DFT results

Formula, Space group, Case, Method, Theoretical band gap [eV], measured
ScRhO3, R-3, -, hybrid DFT (HSE06), 3.46, -
MgTa2O6, P-31m, -, PBE0, 6.04, "MgTa2O6 (P42/mnm): optical gap 4.28 eV (at an unstated temperature, from the absorption edge in transmission, on a single crystal)"
BaAuInBi, Cmcm, -, r2SCAN+rVV10, 0.00, -
AsP, R3m, -, DFT (r2SCAN), 0.98, "AsP (alloy, Cmce): band gap 0.23 eV (FTIR absorption)"
In3I2Cl, C2/m, -, DD-RSH-CAM with spin-orbit coupling, 1.33, -
CaInCl4, C2/m, -, hybrid DFT (HSE06), 1.94, -
Cs2B4O7, Fdd2, -, DD-RSH-CAM with spin-orbit coupling, 8.60, -
YbThNi2Sn, Imm2, -, DFT (r2SCAN), 0.00, -
CdThSe3, Cmcm, -, DFT (r2SCAN), 1.31, -
BaPd3Tl2, P6mm, -, DFT (r2SCAN), 0.00, -
K2Ta2WO9, Cm, -, hybrid DFT (HSE06), 3.24, -
LiCaLaCl6, P3, -, hybrid DFT (HSE06), 6.00, -
YHSe, P63/mmc, -, DD-r2SCANH with spin-orbit coupling, 2.97, -
TiCuBe2, Fm-3m, -, r2SCAN+rVV10, 0.00, -
calcite-type scandium borate, R-3c, -, GW (G₀W₀@r2SCAN), 7.61, -
NaCdO(OH), Cmcm, -, an optimally tuned hybrid with spin-orbit coupling, 2.27, -
Ag2AsOF5, Imm2, -, r2SCAN+rVV10, 1.83, -
KGeBrCl2, P21/m, -, hybrid DFT (HSE06), 3.94, -
Cs2PbGeI6, R-3, -, hybrid DFT (HSE06), 1.49, -
chalcopyrite cadmium silicon arsenide, -, -, DD-r2SCANH with spin-orbit coupling, 1.45, band gap 1.6 eV
MgHgO2, P63/mmc, -, an optimally tuned hybrid with spin-orbit coupling, 3.73, -
RbN3, P4/mmm, -, hybrid DFT (HSE06), 5.04, -
KZnVO4, Cc, -, GW (G₀W₀@r2SCAN), 6.05, -
Sc2TcAg, Fm-3m, -, DFT (r2SCAN), 0.00, -
NaAuSe, I4/mmm, -, hybrid DFT (HSE06), 2.06, -
Tl3(TeO3)F, R3, -, hybrid DFT (HSE06), 3.27, -
Cs2AgScCl6, Fm-3m, -, hybrid DFT (HSE06), 4.89, -
BaSn2Te2S, Pm, -, DFT (r2SCAN), 0.60, -
K3P11, R32, -, HSE06 with spin-orbit coupling, 2.56, -
Ba2H3I, P-3m1, -, G0W0 with spin-orbit coupling, 4.02, -
LiTc2Rh3, Amm2, without spin polarization, DFT (r2SCAN), 0.00, -
ordered Sn0.2Si0.8, Pnma, -, HSE06+D3, 0.68, -